TlFe(CO3)2 [R-3] / r2SCAN+U / Curie Weiss temperature -94 K
Ba2IrCuGa6 [R-3m, no. 166] / r²SCAN / interband ε2 (3 eV) 13 / interband ε2 (5 eV) 5.8
Ba(PF6)2 [P1] / HSE / theoretical band gap 10.04 eV
Mn2RuAl [F-43m] / r²SCAN / absorption of a small sphere in water (400 to 700 nm) 12 μm²/μm³ / absorption of a small sphere in water (700 to 1350 nm) 4.6 μm²/μm³
SrIr3P2 [C2/m] / r²SCAN / volume 16.3 Å³/atom
CsRbSe5 [Cm, no. 8] / r2SCAN+rVV10 / electrons per atom (filled shells, Cs 5p) 6.0 / band centre from the valence band top (filled shells, Cs 5p) -8.38 eV / electrons per atom (filled shells, Rb 4p) 6.0 / band centre from the valence band top (filled shells, Rb 4p) -11.20 eV / electrons per atom (filled shells, Se 4p) 4.4 / band centre from the valence band top (filled shells, Se 4p) -2.76 eV
MgPd4Sn [C2/m], 119Sn Mössbauer spectrum / r²SCAN / isomer shift against CaSnO3 or SnO2 (Sn) 1.53 mm/s / quadrupole splitting (Sn) 0.15 mm/s / field gradient Vzz (Sn) -1.54 ×10²¹ V/m² / field gradient's asymmetry (Sn) 0.97
La2MnNi4Ge3 [P-4m2] / r²SCAN / states at the Fermi level 0.55 per eV per atom
Ba2Pd6CuSi [C2/m, no. 12] / r²SCAN / permittivity at 633 nm (ε1) 1.7 / permittivity at 633 nm (ε2) 20
Ba2Au3Sn5 [C2/c] / r²SCAN / states at the Fermi level 0.26 per eV per atom
Sc4N2Se3 [C2/m] / r²SCAN / hole mass (at 5° from the normal to the ab plane) 0.40 m_e / hole mass (along b) 1.3 m_e / hole mass (at 5° from a) 4.5 m_e
Rb2CeNb2O7 [Cmcm, no. 63] / r2SCAN+U / mean Bader basin volume (Rb) 24.5 Å³ / mean Bader basin volume (Ce) 17.3 Å³ / mean Bader basin volume (Nb) 9.5 Å³ / mean Bader basin volume (O) 13.7 Å³
Chevrel-phase PbMo6Se8 / r²SCAN / colour CIELAB (L*) 70 / colour CIELAB (a*) 2 / colour CIELAB (b*) -1 / colour CIELAB (C*) 3
NiPd3Ge2 [Ibam, no. 72] / r²SCAN / formation energy -0.44 eV/atom
Ca2Zn3Ga5 [Ibam, no. 72] / r²SCAN / states at the Fermi level 0.27 per eV per atom
Cu3Sn [Cmcm, no. 63] / r²SCAN / bulk modulus 125 GPa [expt.: bulk modulus 113.8 GPa (by the pulse-echo method)]
PdPS4 [P-1] / r2SCAN+rVV10 / volume 23.8 Å³/atom
InBO2 [P4_1, no. 76] / r²SCAN / gap slope with pressure -116 meV/GPa / theoretical gap slope with log volume 2.08 eV / theoretical least direct gap slope with log volume 2.11 eV / hydrostatic bulk modulus 18.0 GPa
Mg3TcH7 [P63/mmc] / r²SCAN / volume 9.5 Å³/atom
LaCoIn2 [Cmcm, no. 63] / r²SCAN / reflectance (450 nm) 50 % / reflectance (550 nm) 52 % / reflectance (633 nm) 51 % / reflectance (650 nm) 51 %
Ag2ZrF8 [P-3m1, no. 164] / HSE / sizes of the largest moments within atomic spheres (Ag) 0.58 μB
MnAgAu2 [P4/mmm, no. 123] / r²SCAN / nearest neighbours (Mn–Au) 2.75 Å / nearest neighbours (Ag–Au) 2.87 Å
Be2SnSiAs4 [I-4] / r²SCAN / bulk over shear modulus 1.40 / longitudinal sound speed 5.58 km/s / transverse sound speed 3.37 km/s / mean sound speed 3.73 km/s / Debye temperature 405 K / minimum lattice thermal conductivity 0.91 W/(m K)
Cs2WSe4 [Pnma, no. 62] / r2SCAN+rVV10 shifted to the HSE06 gap / theoretical onset above band gap 0.13 eV / onset of direct absorption at 10 per μm 2.58 eV / direct absorption at 589 nm 0.00 per μm / efficiency of an ideal solar cell 0.5 μm thick by direct absorption 14.4 %